First-principles data

According to PET-OMAD-S (machine-learned potential), hcp hafnium metal (+1.5% (10-10) biaxial strain, out-of-plane dimension fixed) (remark: without LO-TO splitting) has a highest Γ-point phonon frequency of 102 cm^-1. According to GFN1-xTB (tight binding), wurtzite indium(III) phosphide (P6_3mc) (remark: without LO-TO splitting) has a highest Γ-point phonon frequency of 336 cm^-1. Measurements on InP (F-43m) find a highest zone-centre phonon of 304 cm⁻¹ (at room temperature, by Raman scattering, on a single crystal). According to PBE+D3(BJ), copper monoselenide (P4/nmm) (+1.6% isotropic strain within the (001) plane) (remark: without LO-TO splitting) has a highest Γ-point phonon frequency of 237 cm^-1. Experimentally, unstrained CuSe (hexagonal CuSe, P63/mmc) has a highest zone-centre phonon of 262 cm⁻¹ (powder, micro-Raman spectroscopy). At the SevenNet-0 (machine-learned potential) level, Cr2MnP3 (P-3m1) (remark: doubtful: it relaxed to a cell whose proportions differ from the given one's by over 8%; without LO-TO splitting) shows a highest Γ-point phonon frequency of 456 cm^-1. At the MACE-MPA-0 (machine-learned potential) level, C15 Au2Na (remark: without LO-TO splitting) shows a highest Γ-point phonon frequency of 175 cm^-1. At the PET-MAD-S 1.6 (machine-learned potential) level, cubic tungstic oxide (remark: without LO-TO splitting) shows a highest Γ-point phonon frequency of 553 cm^-1. According to PBEsol, LuTaO4 (Pmn21) (remark: without LO-TO splitting) has a highest Γ-point phonon frequency of 962 cm^-1. At the SevenNet-0 (machine-learned potential) level, BaSrHf2O6 (P4/mmm) (remark: without LO-TO splitting) shows a highest Γ-point phonon frequency of 748 cm^-1. According to PBE, TaSi (Cmmm) (remark: without LO-TO splitting) has a highest Γ-point phonon frequency of 385 cm^-1. At the PBEsol level, Ga2AlNAs2 (Imm2) (remark: without LO-TO splitting) shows a highest Γ-point phonon frequency of 485 cm^-1. According to MACE-MPA-0 (machine-learned potential), GaAl2BN4 (P3m1) (remark: without LO-TO splitting) has a highest Γ-point phonon frequency of 1022 cm^-1. At the PBE level, Li2GeTeO6 (R3) (remark: without LO-TO splitting) shows a highest Γ-point phonon frequency of 728 cm^-1.